* TaVRuGa (space group F-43m, No. 216): r2SCAN meta-GGA wavelength at the reflectance minimum 410 nm, reflectivity at the dip wavelength 53 %
* SnSe (space group R3m): r2SCAN+rVV10 calculated minimum direct band gap 0.17 eV, calculated Eg (with SOC) 0.00 eV [measured: SnSe (orthorhombic distorted rocksalt): band gap = 0.9 eV; SnSe (orthorhombic layered, Pnma): smallest direct gap = 1.06 eV (single crystal, 300 K, spectroscopic ellipsometry)]
* PdPtZnGa (space group F-43m, No. 216): r2SCAN meta-GGA Ga 4s orbital occupancy per atom 1.2, centroid of the occupied Ga 4s PDOS (EF = 0) -7.79 eV, Ga 4p orbital occupancy per atom 2.5, centroid of the occupied Ga 4p PDOS (EF = 0) -4.44 eV
* MnIrZn2 (space group I4/mmm, No. 139): r2SCAN meta-GGA density of states at the Fermi energy 0.33 per eV per atom
* C12H13NO4 (space group P-1, No. 2): r2SCAN+rVV10 hull distance 201 meV per atom, cohesion energy 4.93 eV/atom, density 1.45 g/cm^3
* Ba2AlTaO6 (barium aluminum tantalate) (space group Fm-3m, No. 225): GW (G₀W₀@r2SCAN) calculated electronic band gap 5.7 eV
* Ag7ScF12 (space group R-3, No. 148): r2SCAN meta-GGA elastic stiffness C15 -0.8 GPa
* Ca6Sb3As (space group P21/c): r2SCAN+rVV10 Sb 5s orbital occupancy per atom 1.8, mean energy of the filled antimony 5s states measured from the valence band edge -8.06 eV, Sb 5p orbital occupancy per atom 5.0, mean energy of the filled antimony 5p states measured from the valence band edge -1.13 eV, As 4s orbital occupancy per atom 1.8, mean energy of the filled arsenic 4s states measured from the valence band edge -9.66 eV
* VMoAs4 (space group Cm, No. 8): r2SCAN meta-GGA worst-axis ρ0λ 53.7 ×10⁻¹⁶ Ω m², charge-current spin polarization Pj 6 %
* La3Mg3PdIn2 (space group P-62m, No. 189): r2SCAN meta-GGA ε2^inter(0.5 eV) 69, ε2^inter(0.75 eV) 41, ε2^inter(1 eV) 30, ε2^inter(1.25 eV) 24, ε2^inter(1.5 eV) 23, ε2^inter(2 eV) 21
* AgZn2Al (space group Pmmm, No. 47): r2SCAN meta-GGA wavelength at the reflectance minimum 440 nm, reflectivity at the dip wavelength 71 %
* La2Sc2Bi2P (space group I4/mmm, No. 139): r2SCAN+rVV10 small-sphere absorption in water over the 400–700 nm range 13 μm²/μm³, small-sphere absorption in water over the 700–1350 nm range 9.4 μm²/μm³
* Ca6MgAg5 (space group P2/m, No. 10): r2SCAN meta-GGA ΔHf -0.2 eV/atom
* Ba4P3 (space group Pbam): r2SCAN+rVV10 mean Ba Bader volume 29.4 Å^3, mean P Bader volume 38.9 Å^3
* SrLaAsO (space group Pmc2_1, No. 26): r2SCAN+rVV10 energy spacing of the two uppermost valence bands 0.54 eV
* Sr2Ca3Si7 (space group P-62m, No. 189): r2SCAN meta-GGA G-modulus 40.3 GPa, Young modulus 98.6 GPa, Poisson ratio 0.22, density 2.91 g/cm^3, K 59.1 GPa, universal anisotropy index A^U 0.04
* Cu6TiTaS8 (space group P-4m2, No. 115): r2SCAN meta-GGA worst-axis ρ0λ 40.1 ×10⁻¹⁶ Ω m²
* K2NaGaO3 (space group Cmme, No. 67): r2SCAN meta-GGA hydrostatic pressure coefficient of the energy gap 86.4 meV/GPa, calculated volumetric deformation potential of the energy gap -5.38 eV, calculated rate of change of the minimum vertical gap with the natural logarithm of volume -5.20 eV, K 62.2 GPa
* Au2ZnAl (space group P4mm, No. 99): r2SCAN meta-GGA small-sphere absorption in water over the 400–700 nm range 12 μm²/μm³, small-sphere absorption in water over the 700–1350 nm range 3.7 μm²/μm³
* Sr2CaZn9 (space group R-3m, No. 166): r2SCAN meta-GGA ΔHf -0.2 eV/atom
* Cu3SbF12 (space group Im-3m, No. 229): r2SCAN meta-GGA elastic stiffness C11 188 GPa, elastic stiffness C12 44.2 GPa, elastic stiffness C44 20.2 GPa
* SrRuCuGe2 (space group I-4m2): r2SCAN meta-GGA (remark: metallic, and in good metals electrons carry most of the heat) electronic thermal conductivity κe at 300 K estimated using the Wiedemann-Franz law 19 W/(m·K), Pugh's ductility index (B/G) 1.96, longitudinal acoustic velocity 4.15 km/s, transverse sound velocity 2.29 km/s, average sound speed v_avg 2.55 km/s, θD 284 K, lower limit of lattice thermal conductivity 0.68 W/(m·K)
* CrMn2B4 (space group Immm, No. 71): r2SCAN meta-GGA Cr magnetic moment -1.20 μ_B, Mn magnetic moment 2.33 μ_B
* C6H7NO2 (space group P-1, No. 2): r2SCAN + spin-orbit coupling r2SCAN-calculated gap including spin-orbit effects 3.99 eV